Computed values

WSi (space group P4/nmm)
functional: WC
density of states within about 0.2 eV of the Fermi level: 0.240 states/eV per atom
mean Fermi velocity: 4.791 10⁵ m/s

silicon(IV) selenide (space group I4̄2d)
functional: WC
volume: 25.3 Å³/atom
lab value: SiSe2 (Ibam): volume = 28.25 Å³/atom (diffraction)

Ir₄MgY (space group F4̄3m)
functional: GGA-PBEsol
remark: doubtful
resistivity at 300 K: 173.8 μΩ cm

HfPdRh₂ (space group P4/mmm)
functional: HSE
formation energy: -0.91 eV/atom

Al₂MoNb (space group P4/mmm)
functional: MS1
density of states within about 0.2 eV of the Fermi level: 0.597 states/eV per atom
mean Fermi velocity: 5.714 10⁵ m/s

Be₃Hg₃Se₄Te₂ (space group P3m1)
functional: GGA-PBEsol
volume: 24.2 Å³/atom

cubic monocalcium silicate perovskite (space group Pm3̄m)
functional: B1WC
computed smallest direct gap: 6.886 eV

AuO₂Rb (space group C2/m), cell parameters taken from KAuO₂
functional: GGA-PBEsol
computed smallest direct gap: 1.665 eV

ordered Mg₀.₄Cd₀.₄Hg₀.₂Te (space group R3m), -1.2% (0001) biaxial strain
functional: TASK
computed smallest direct gap: 1.363 eV

Ag₂BInS₄ (space group I4̄), cell parameters taken from Ag₂GaBS₄
functional: optB88-vdW
computed smallest direct gap: 1.526 eV

CdCuPt₂ (space group P4/mmm)
functional: LDA (VWN)+SOC
density of states within about 0.2 eV of the Fermi level: 0.457 states/eV per atom
mean Fermi velocity: 6.245 10⁵ m/s

fluorite calcium difluoride
functional: AFQMC
bulk modulus: 89 GPa
lab value: bulk modulus = 82.71 GPa (single crystal)

In5SnSb3Te (space group P1), -1.2% uniaxial strain along [010]
functional: r²SCAN
energy relative to the unstrained cell: 0.769 meV/atom
uniaxial stress, positive in tension: -0.598 GPa

Al₂MgTe₄ (space group R3̄m)
functional: PET-MAD-S 1.6+D3(BJ) (machine-learned potential)
lowest optical phonon at the zone centre (negative if imaginary): 32.65 cm⁻¹
mean lattice thermal conductivity at 300 K: 6.611 W/(m K)
lattice thermal conductivity across the c axis at 300 K: 9.186 W/(m K)
lattice thermal conductivity along the c axis at 300 K: 1.460 W/(m K)
mean lattice thermal conductivity at 300 K with a single isotope of each element: 6.961 W/(m K)

BaCd₂Sb (space group P4mm)
functional: SCAN+rVV10
formation energy: -0.42 eV/atom

Ag₂PbS₄Sr (space group I4̄2m), +1.5% strain along [100], no Poisson relaxation
functional: r²SCAN
density of states within about 0.2 eV of the Fermi level: 0.572 states/eV per atom
energy relative to the unstrained cell: 2.011 meV/atom
uniaxial stress, positive in tension: 1.684 GPa

yttrium orthoniobate (space group Cmmm)
functional: SevenNet-l3i5+D3(BJ) (machine-learned potential)
volume: 13.6 Å³/atom
lab value: YNbO4 (C2/c): volume = 12.22 Å³/atom (diffraction)

Cu2CdGeTe4 (space group I-42m), at 0.5 GPa
functional: r²SCAN
computed smallest direct gap: 0.193 eV

Hf₂PdSi₂ (space group Immm)
functional: SevenNet-0 (machine-learned potential)
volume: 16.7 Å³/atom

CN₅Nb₆ (space group Amm2)
functional: GGA-PBEsol
remark: without LO-TO splitting
highest zone-center phonon: 738 cm-1

cubic boron monoarsenide (space group F4̄3m)
functional: GFN1-xTB (tight binding)
computed band gap: 1.25 eV
lab value: band gap = 1.82 eV (zincblende)

AlPd₂Y (space group P6₃/mmc)
functional: HSE
density of states within about 0.2 eV of the Fermi level: 0.460 states/eV per atom

Nb₅Sn (space group Cmmm)
functional: PET-OMAD-S (machine-learned potential)
volume: 18.0 Å³/atom

CSi₂Ti₆ (space group P4/mmm)
functional: HSE
bulk modulus: 161 GPa

HfNb₄ (space group R3̄m), cell parameters taken from TiNb₄
functional: HSE
density of states within about 0.2 eV of the Fermi level: 1.071 states/eV per atom

indium(II) sulfide (space group R3̄m), -2% (0001) biaxial strain
functional: LDA
energy relative to the unstrained cell: 6.131 meV/atom
mean in-plane stress, positive in tension: -2.020 GPa

AuBaGa₂Zn (space group Imm2), cell parameters taken from BaMgAuGa₂
functional: HSE
computed band gap: 0.00 eV

As₂H₂O₆Zr (space group P3̄m1), cell parameters taken from H₂P₂ZrO₆
functional: HSE06+BSE
binding energy of the lowest direct exciton: 0.962 eV
refractive index at 589 nm with excitons: 1.911

ordered LaBr₂I₀.₅Cl₀.₅ (space group Amm2), +2.4% [010]/[100] shear strain
functional: GGA-PBEsol
energy relative to the unstrained cell: 1.133 meV/atom
shear stress: 0.468 GPa

BSeTiZr (space group P6̄m2)
functional: GGA-PBEsol
lowest optical phonon at the zone centre (negative if imaginary): 114.9 cm⁻¹
resistivity from phonons at 300 K (in the basal plane): 26.02 μΩ cm
resistivity from phonons at 300 K (along c): 79.69 μΩ cm
electron-phonon coupling constant λ: 0.409
electrons' mean free path at 300 K: 4.370 nm

ordered InP₀.₇₅As₀.₂₅ (space group P3m1)
functional: r2SCAN+D3(BJ)
computed band gap: 0.74 eV

anti-NiAs-type niobium(III) nitride
functional: r²SCAN
resistivity at 300 K: 17.9 μΩ cm
lab value: NbN (phase not stated): resistivity = 78 μΩ cm